Simulation summary

When CsRb2Au3SbAs (space group R3m) is calculated with DFT-PBEsol (remark: doubtful), the average high-frequency dielectric constant is 8.585 and the long-wavelength refractive index n∞ averaged over polarisation directions is 2.930.

When Na2LaSbTeS3 (space group Pm) is calculated with DFT-PBEsol, the average high-frequency dielectric constant is 8.284 and the long-wavelength refractive index n∞ averaged over polarisation directions is 2.878.

When YSiGeTaO8 (space group I-4m2) is calculated with DFT-PBEsol, the average high-frequency dielectric constant is 4.324, the long-wavelength refractive index n∞ averaged over polarisation directions is 2.079 and the Δn (ne − no) is 0.137.

When SrTaNO2 (space group I4cm) is calculated with DFT-PBEsol (remark: doubtful), the average high-frequency dielectric constant is 6.460 and the long-wavelength refractive index n∞ averaged over polarisation directions is 2.542.

When ordered Mg0.8Cd0.2Te (space group R3m) is calculated with HLE16, the average high-frequency dielectric constant is 4.639, the long-wavelength refractive index n∞ averaged over polarisation directions is 2.154 and the Δn (ne − no) is -0.014.

When Sc3In2Ga2N7 (space group R3m) is calculated with DFT-PBEsol, the average high-frequency dielectric constant is 9.250 and the long-wavelength refractive index n∞ averaged over polarisation directions is 3.041.

When Sr2Ca2SO3 (space group Imm2) is calculated with DFT-PBEsol, the average high-frequency dielectric constant is 4.307 and the long-wavelength refractive index n∞ averaged over polarisation directions is 2.075.

When BaPbTiSnO6 (space group Pmmm) is calculated with DFT-PBEsol, the average high-frequency dielectric constant is 6.201 and the long-wavelength refractive index n∞ averaged over polarisation directions is 2.490.

We ran DFT-PBEsol on Rb2ZrBr3Cl3 (space group Fmm2) and found that its average high-frequency dielectric constant is 3.355 and its long-wavelength refractive index n∞ averaged over polarisation directions is 1.832.

When rock-salt SrPo is calculated with SG4, the average high-frequency dielectric constant is 7.351, the long-wavelength refractive index n∞ averaged over polarisation directions is 2.711 and the Δn (ne − no) is 0.000.

When Ca2ZrSnS6 (space group P21/c) is calculated with DFT-PBEsol (remark: doubtful), the average high-frequency dielectric constant is 10.04 and the long-wavelength refractive index n∞ averaged over polarisation directions is 3.169.

We ran DFT-PBEsol on Li4Si2Se5S (space group Cm) and found that its average high-frequency dielectric constant is 5.211 and its long-wavelength refractive index n∞ averaged over polarisation directions is 2.283.

We ran DFT (LDA) on MgCdZn2Te4 (space group P3m1) (remark: doubtful) and found that its average high-frequency dielectric constant is 8.304 and its long-wavelength refractive index n∞ averaged over polarisation directions is 2.882.

We ran DFT (r2SCAN) on ZrSnGeSiO8 (space group Pm) and found that its average high-frequency dielectric constant is 4.141 and its long-wavelength refractive index n∞ averaged over polarisation directions is 2.035.

We ran AK13 on Ag2Zn4AlGaO8 (space group Amm2) and found that its average high-frequency dielectric constant is 3.834 and its long-wavelength refractive index n∞ averaged over polarisation directions is 1.958.

We ran GAM on ordered CdSe0.8Te0.2 (space group I-4) (remark: doubtful) and found that its average high-frequency dielectric constant is 7.770 and its long-wavelength refractive index n∞ averaged over polarisation directions is 2.788.

When Rb2Li2ZnCdSe4 (space group C222) is calculated with DFT-PBEsol, the average high-frequency dielectric constant is 5.301 and the long-wavelength refractive index n∞ averaged over polarisation directions is 2.302.

When CsRbK2Pt2Te4 (space group C2) is calculated with DFT-PBEsol (remark: doubtful), the average high-frequency dielectric constant is 7.178 and the long-wavelength refractive index n∞ averaged over polarisation directions is 2.679.

We ran DFT-PBEsol on Sb3AsN4O4 (space group P1) and found that its average high-frequency dielectric constant is 4.384 and its long-wavelength refractive index n∞ averaged over polarisation directions is 2.094.

We ran r2SCAN+D4 on Rb2CaZn2S4 (space group C2/m) and found that its average high-frequency dielectric constant is 4.108 and its long-wavelength refractive index n∞ averaged over polarisation directions is 2.027.

When BaCaScTaO6 (space group F-43m) is calculated with DFT-PBEsol, the average high-frequency dielectric constant is 4.915, the long-wavelength refractive index n∞ averaged over polarisation directions is 2.217 and the Δn (ne − no) is 0.000.

We ran EV93 on AsSeCl (space group C2/m) and found that its average high-frequency dielectric constant is 7.192 and its long-wavelength refractive index n∞ averaged over polarisation directions is 2.682.

When AgSbO2 (space group P21/m) is calculated with DFT-PBEsol, the average high-frequency dielectric constant is 5.930 and the long-wavelength refractive index n∞ averaged over polarisation directions is 2.435.

We ran DFT-PBEsol on nordenskiöldine (CaB2SnO6) and found that its average high-frequency dielectric constant is 3.355, its long-wavelength refractive index n∞ averaged over polarisation directions is 1.832 and its Δn (ne − no) is -0.146. Experiment gives CaB2SnO6 (R-3) a refractive index of 1.778 (at 589 nm, in the basal plane, mineral optical data) and a size of the birefringence of 0.118 (nordenskioldine).